We ran DFT-PBEsol on B1 S3 Y4 (space group Cmmm) and found that its compression modulus is 95 GPa.
We ran r²SCAN, under hydrostatic pressure on RbBaTiTaO6 (space group R3m) and found that its bulk modulus K under hydrostatic loading is 114 GPa.
When Bi4 O11 Sr1 Ta2 Te1 (space group Pmc2$_{1}$) is calculated with Meep, on r²SCAN with the gap of HSE06, the wire-grid polarizer extinction ratio at 248 nm is 45.2 dB and the WGP transmittance at 248 nm is 42 %.
We ran Boltzmann equation in PET-MAD, on a structure that the potential relaxed and DFT didn't, with Rb's mass set to 223 on O9 Rb2 Si4 (space group P$\bar{1}$) (temperature: 300, mass of: Rb, mass: 223.0) and found that its coherence fraction κ$_{C}$/κ$_{L}$ at room temperature (MLIP, BTE, one element's mass changed) is 31.31 %, its four-phonon scattering fraction for heat-carrying phonons at room temperature (BTE, MLIP, one element's mass changed) is 14.7 %, its mean free path Λ$_{50}$ at which the normalized cumulative κ$_{lat}$ reaches 0.5 (BTE with an ML potential, one element's mass modified, T = 300 K) is 2.0 nm, its lattice thermal conductivity along the a axis at room temperature from the Boltzmann transport equation using a machine learning interatomic potential, with the mass of one element altered is 1.27 W m⁻¹ K⁻¹, its b-axis lattice thermal conductivity κ$_{lat}$ at room temperature with mass substitution on one element (machine-learned interatomic potential, phonon BTE) is 1.31 W m⁻¹ K⁻¹ and its c-axis lattice thermal conductivity κ$_{l}$ at room temperature from Boltzmann transport with a machine-learning force field (MLFF) and a modified mass for one atomic species is 0.48 W m⁻¹ K⁻¹.
We ran DFT-PBEsol on Be10O7N2 (space group P3m1) (temperature: 300, grain: 20) and found that its κ$_{L}$ along the c axis at room temperature from the phonon BTE with PBEsol is 70.27 W m⁻¹ K⁻¹.
When the (010) surface of HfTiO4 (space group C2/c) is calculated with DFT (r2SCAN), the surface energy σ is 0.77 J m⁻².
We ran r²SCAN+U on TiNb2O3 (space group P4/mmm) and found that its E$_{f}$ is -2.40 eV/atom.
In the lab, SnSe (Pnma) shows a density of 6.18 g/cm³ (theoretical (fully dense) density) and a cohesive energy of 619 kJ/mol (heats of formation). When SnSe (tin monoselenide) (space group P2$_{1}$3) is calculated with DFT (r2SCAN), the volumetric mass density is 5.58 g/cm^3, the energy relative to competing phases is 42 meV per atom and the cohesive energy per atom is 3.31 eV/atom.
When Au2 Sb1 Sn1 (space group P4/mmm) is calculated with DFT (r2SCAN), the 300 K resistivity of 8-nm-wide square nanowires calculated with the r²SCAN functional is 17.2 μΩ·cm.
We ran r²SCAN+rVV10 on cubic BaNbO$_{3}$ and found that its compression modulus is 190 GPa.
We ran r²SCAN+rVV10 on the (102) surface of chalcopyrite LiInTe2 (space group I-42d) and found that its surface energy σ is 0.45 J m⁻².
When FeNi2Pt (space group P4/mmm) is calculated with DFT (r2SCAN), the net magnetic moment μ is 1.33 μ_B/atom.
When Bi2 Te3 Tl1 (space group P$\bar{3}$m1) is calculated with r²SCAN+rVV10, the current spin polarization P (majority minus minority) is 0.00 %, the RMS Fermi velocity v$_{F}$,rms is 6.29 10⁵ m/s, the minimum plasma frequency over all directions is 2.72 eV, the product of bulk resistivity and electron mean free path is 22.1 10⁻¹⁶ Ω m², the ρ$_{0λ}$ along the optimal transport axis is 18.3 10⁻¹⁶ Ω m² and the resistivity × electron MFP, worst axis is 38.3 10⁻¹⁶ Ω m².
We ran HSE06+D3 on Mo2SiSe4S2 (space group P-3m1) and found that its net magnetic moment μ is 0.00 μ_B/atom.
When Al2 Mg3 N4 (space group C2/c) is calculated with r²SCAN+rVV10, the shear modulus of elasticity is 91 GPa and the elastic modulus (E) is 225 GPa.
In experiments on Ba1 Cu1 F4 (Cmc21), the volume is 14.46 Å³/atom (diffraction). We ran r²SCAN+U on Ba1 Cu1 F4 (space group I4/mcm) and found that its volume per atom is 16.4 Å³ per atom.
We ran HSE06 with spin-orbit coupling where it matters, at 300 K on InSiPS (space group Cmc21) and found that its electron density-of-states effective mass (HSE06) is 0.57 mₑ.
When Nb1 O4 V1 (space group P2/c) is calculated with r²SCANh, the calculated bandgap is 2.14 eV.
When Ba2 Hf1 La2 Mg3 Nd2 O18 Ta2 (space group P2$_{1}$/c) is calculated with DFT (r2SCAN), the maximum directional lattice thermal conductivity at 600 K from the Boltzmann transport equation with r2SCAN is 1.45 W m⁻¹ K⁻¹.
We ran r²SCAN+rVV10 on 2H-tungsten telluride and found that its maximum directional lattice thermal conductivity at room temperature from the Boltzmann transport equation with r2SCAN is 26.19 W m⁻¹ K⁻¹.
When B2 Be2 O5 (space group Cmc2$_{1}$) (temperature: 300) is calculated with Boltzmann equation in PET-MAD, on a structure that the potential relaxed and DFT didn't, the relative coherence contribution to the lattice thermal conductivity at room temperature (BTE, machine-learned potential) is 0.72 %, the Γ$_{4ph}$/Γ$_{total}$ of heat-carrying modes (300 K, BTE, ML potential) is 2.1 %, the Λ$_{50}$ at room temperature (phonon BTE, MLIP) is 120.5 nm, the κ$_{L}$ along a at room temperature (MLIP, BTE) is 47.83 W m⁻¹ K⁻¹, the phononic thermal conductivity κ$_{ph}$ parallel to the crystallographic b axis at room temperature from the BTE with a machine learning potential (MLP) is 59.41 W m⁻¹ K⁻¹ and the phonon thermal conductivity along the c axis at room temperature from the BTE with an ML potential is 80.71 W m⁻¹ K⁻¹.
When an Ag4 Ba3 Ga4(105) slab (space group Immm) is calculated with DFT (r2SCAN), the surface energy σ is 0.63 J m⁻².
We ran r²SCAN+rVV10 on an Ac1 Hg1 In1(10$\bar{1}$3) slab (space group P6$_{3}$mc) and found that its surface energy σ is 1.06 J m⁻².
In the lab, MnCoSn (Ni2In type, P63/mmc) shows a density of 9.17 g/cm³ (295 K, X-ray density, X-ray powder diffraction). When MnCoSn (space group Pmmn) (no spin) is calculated with DFT (r2SCAN), the volumetric mass density is 9.13 g/cm^3, the cohesive energy per atom is 3.18 eV/atom and the electronic DOS g(E$_{F}$) is 1.118 per eV per atom.